DFT results

SnSiO4 (space group C2221) was studied in SCAN, where its calculated band gap equals 3.56 eV. GaInSbAs (space group No. 9) was studied in hybrid DFT (HSE06), where its calculated band gap equals 0.51 eV. Ni3W4 (space group No. 191) (constrained to the Ta4Ni3 lattice) was studied in hybrid DFT (HSE06), where its calculated band gap equals 0.00 eV. Mo2CSi (space group No. 31) was studied in HSEsol+SOC, where its calculated band gap equals 0.00 eV. Within r2SCAN+D3(BJ), Hf3S5Te (space group No. 146) is found to have a calculated band gap of 1.06 eV. Within ωB97X, Tl2Al2SSe3 (space group No. 156) is found to have a calculated band gap of 4.10 eV. Within HISS, ordered Zr2Ge0.5Si0.5 (space group No. 97) ((100) plane strained biaxially by -4.5%, remaining dimensions unchanged) is found to have a calculated band gap of 0.00 eV. Within TM, Nb4B2SnSb (space group No. 187) is found to have a calculated band gap of 0.00 eV. Al2In3N3P2 (space group No. 8) was studied in B3LYP, where its calculated band gap equals 0.91 eV. SnRhZrLi (space group No. 216) (biaxially strained by -2.25% in the (001) plane) was studied in TPSSh, where its calculated band gap equals 1.74 eV. Within r2SCAN+SOC, Au2MoTa (space group No. 65) (constrained to the TaMoIr2 lattice) is found to have a calculated band gap of 0.00 eV. Within HSEsol, TiNbRu3Ga (space group Amm2) (-1.5% uniaxial strain along [001]) is found to have a calculated band gap of 0.00 eV. Al3ZnY2 (space group No. 156) was studied in DFT (LDA), where its calculated band gap equals 0.00 eV. PtCa2Se (space group No. 166) was studied in evGW0@r2SCAN, where its calculated band gap equals 1.58 eV. Within DFT (PBEsol), ZnPtHf4 (space group No. 65) is found to have a calculated band gap of 0.00 eV. Within hybrid DFT (HSE06), Al4PN2Sb (space group No. 6) is found to have a calculated band gap of 0.00 eV. In experiments on unstrained CdGa2Se4 (I-4), the band gap is 2.43 eV. Within HISS, CdGa2Se4 (cadmium selenogallate) (space group No. 111) (constrained to the ZnGa2Se4 lattice) is found to have a calculated band gap of 2.64 eV. Experimentally, Sb2Te3 (rhombohedral, R-3m) has a band gap of 0.3 eV. Sb2Te3 (antimony tritelluride) (space group No. 12) was studied in r2SCAN+D4, where its calculated band gap equals 0.34 eV. Within hybrid DFT (HSE06), BaN6 (space group Fddd) is found to have a calculated band gap of 4.95 eV. WNb2ZrS8 (space group No. 156) was studied in rVV10, where its calculated band gap equals 0.00 eV. Tl4H3F (space group No. 139) was studied in hybrid DFT (HSE06), where its calculated band gap equals 0.00 eV. In the lab, Ce2O2Te (I4/mmm) shows a band gap of 2.1 eV (powder, diffuse reflectance). Ce2O2Te (cerium oxytelluride) (space group No. 164) was studied in TASK, where its calculated band gap equals 0.00 eV. In the lab, BP (F-43m) at ambient pressure shows a band gap of 2.0 eV (298 K). Within optB88-vdW, BP (boron monophosphide) (space group No. 194) (pressure: 2 GPa) is found to have a calculated band gap of 0.00 eV. Al2Sc3YN6 (space group No. 10) was studied in DFT (r2SCAN), where its calculated band gap equals 0.74 eV. TiMnTe4 (space group P-3m1) (at 1.5 GPa) was studied in PBEsol+DMFT, where its calculated band gap equals 0.00 eV. Within HLE17, GaAl3PAs3 (space group Amm2) (-1.5% biaxial strain in the (001) plane) is found to have a calculated band gap of 1.75 eV. Within PBEsol+DMFT, ZnCo2ZrHf (space group No. 5) is found to have a calculated band gap of 0.00 eV. PtSrBaGe (space group No. 160) was studied in hybrid DFT (HSE06), where its calculated band gap equals 0.00 eV. Within DFT (PBEsol), PbSnAcKSe4 (space group No. 119) is found to have a calculated band gap of 0.32 eV. Within hybrid DFT (HSE06), Ag2InSn3 (space group Fmm2) is found to have a calculated band gap of 0.00 eV. NaCsSe (space group No. 129) (constrained to the RbNaSe lattice) was studied in hybrid DFT (HSE06), where its calculated band gap equals 3.35 eV. Zn7V (space group No. 225) was studied in DFT (PBEsol), where its calculated band gap equals 0.00 eV.